formula; symmetry; case; method; remark; vacuum work function [eV]; measured
(010)-oriented orthorhombic AgAu2 surface; Immm; film 6.1 angstroms in thickness; PBEsol; -; 4.99; -
trigonal zirconium(IV) telluride; P-3m1; nanosheet, 2L; rSCAN; -; 5.04; -
PbSnSe3; P3m1; sheet, 2 layers; LDA; doubtful; 5.67; -
(11-20)-oriented rhombohedral C2NbTi surface; R-3m; film 4.6 angstroms in thickness; PBE; -; 3.92; -
GaMnNi2; -; (100)-oriented film, ~8 Å slab cut parallel to {110} of the tetragonal parent structure, with W occupying the outermost Mn sites; PBEsol; -; 4.81; -
(010)-oriented orthorhombic Hf3O8 surface; Cmmm; film 16.8 angstroms in thickness; PBEsol; -; 6.83; -
(010)-oriented orthorhombic C3Ta2V surface; Immm; film 6.5 angstroms in thickness; PBE; -; 3.82; -
(11-20)-oriented trigonal CHfMoN surface; P3m1; film 7.4 angstroms in thickness; LDA; -; 4.28; -
Pd; Fm-3m; (111) surface, 6.7 Å film; PBE; -; 5.20; work function = 5.44 eV ((111) face)
MgO2Zn; -; (001)-oriented film, approximately 11 Å thick, with Cu on the outermost Zn sites; PBEsol; -; 4.76; -
(001)-oriented orthorhombic FeMoP surface; Pnma; film 13.3 angstroms in thickness; LDA; doubtful; 4.57; -
(10-10)-oriented hexagonal vanadium(III) nitride surface; P6_3/mmc; film 4.8 angstroms in thickness; PBE; -; 4.38; VN (Fm-3m): work function = 2.75 eV (thermionic emission)
LiZn; -; (111)-oriented film, approximately 11 Å thick, with Cd on the outermost Li sites; PBE; -; 3.94; -
(001)-oriented ZrSi2-type hafnium disilicide surface; -; film 9.1 angstroms in thickness; PBEsol; -; 4.38; HfSi2 (Cmcm): work function = 4.51 eV (298 K)
trigonal SSeTi; P3m1; nanosheet, 2L; PBEsol; doubtful; 5.49; -
(0001)-oriented D019 Mg3Sn surface; -; film 7.8 angstroms in thickness; PBEsol; -; 3.66; -
(10-10)-oriented hexagonal tantalum(III) nitride surface; P-62m; film 16.6 angstroms in thickness; PBE; -; 4.39; TaN (phase not stated): work function = 4.3 eV (film, approximate, gate metal)
Li3Cd; Fm-3m; (110) surface, 9.3 Å film; PBEsol; -; 3.32; -
HfTiN2; P-6m2; (11-20) surface, 7.6 Å film; PBE; -; 3.84; -
(10-10)-oriented trigonal AuCuSn2 surface; P-3m1; film 3.7 angstroms in thickness; PBEsol; -; 4.40; -
elemental rhodium; -; (111)-oriented film, approximately 11 Å thick, with Ir on the outermost Rh sites; PBE; -; 5.53; -
(100)-oriented marcasite-type iron diselenide surface; -; film 9.4 angstroms in thickness; LDA; doubtful; 5.13; -
(111)-oriented L12 Co3Pt surface; -; film 6.2 angstroms in thickness; PBEsol; -; 5.27; -
(010)-oriented orthorhombic C3NbTa2 surface; Immm; film 4.5 angstroms in thickness; LDA; -; 3.78; -